GGA-PBE gives ordered Si₂.₅Ge₀.₅P₄ (#9) a mean distance between the phosphorus site and the 3 closest atoms of 2.285 Å.
BLYP gives CsCl-type AuZn an average volume per atom of 16.6 Å³/atom. Measurements on it find a volume of 15.48 Å³/atom (diffraction).
GGA-PBE predicts that SnSi3C4 (P-43m) has a hole conductivity effective mass (directional harmonic mean) of 0.610 m_0.
PBE0@PBE predicts that CdS (#186) (on the lattice of CdSe) has a theoretical minimum direct band gap of 2.496 eV. In the lab, unstrained CdS (P63mc) shows a band gap of 2.58 eV (at 1.3 K).
GLLB-SC gives θ-Al2O3 (C2/m) (-0.8% uniaxial strain along [010]) a theoretical minimum direct band gap of 8.545 eV. When unstrained Al2O3 (α, R-3c) is measured, the band gap is 8.7 eV (single crystal).
GGA-PBE gives W₄PCl (#99) a N(E) within ~0.2 eV of E_F of 0.683 states/eV per atom.
GGA-PBE gives an atomically thin sheet of Sb₂SeTe₂ an average two-dimensional elastic modulus E_2D of 65.07 N/m.
SevenNet-l3i5 (machine-learned potential) gives HfCoSi (#216) a B_0 of 132 GPa.
GGA-PBEsol gives Mn₂AuZn (#123) a N(E) within ~0.4 eV of E_F of 0.664 states/eV per atom and a maximum atom-resolved spin moment of 3.333 Bohr magnetons.
GGA-PBE gives TiHfCN (P4/mmm) an elastic tensor component C13 of 107.3 GPa, an elastic tensor component C33 of 511.8 GPa, an elastic tensor component C44 of 166.7 GPa, a direction-averaged Drude plasma frequency of 5.845 eV, an in-plane Drude plasma frequency of 5.812 eV and a c-axis unscreened plasma energy of 5.910 eV.
r²SCAN predicts that fcc Pd has an elastic tensor component C44 of 61.82 GPa, a Hill-averaged Poisson ratio of 0.398, a longitudinal sound speed in the polycrystalline material of 4.488 km/s, a polycrystalline transverse sound velocity of 1.846 km/s and an elastic-constant Debye temperature T_D of 252.6 K. In the lab, it shows a C44 of 71.7 GPa (fcc, 298 K), a Poisson's ratio of 0.39 (polycrystal, 295 K), a longitudinal speed of sound of 4.68 km/s, a transverse speed of sound of 1900 m/s (fcc) and a Debye temperature of 275 K (from elastic constants, elastic constants extrapolated to 0 K).
MACE-MPA-0 (machine-learned potential) predicts that CuHgO₂ (#156) (remark: without LO-TO splitting) has a highest Γ-point phonon frequency of 470 cm⁻¹.
GFN1-xTB (tight binding) gives wurtzite CuI (P63mc) a theoretical minimum direct band gap of 2.696 eV. In experiments on CuI (zincblende, F-43m), the band gap is 3.12 eV (direct, T up to about 10 K).
r²SCAN gives Cr₂P₂VO₈ (#14) a total magnetic moment per atom of 0.00 μ_B/atom.
PET-OMat-S (machine-learned potential) gives MgCdW₂O₈ (#3) a B_0 of 124 GPa.
AM05 predicts that FePdAgIn (#216) (at 2 GPa) has a theoretical E_g of 0.00 eV.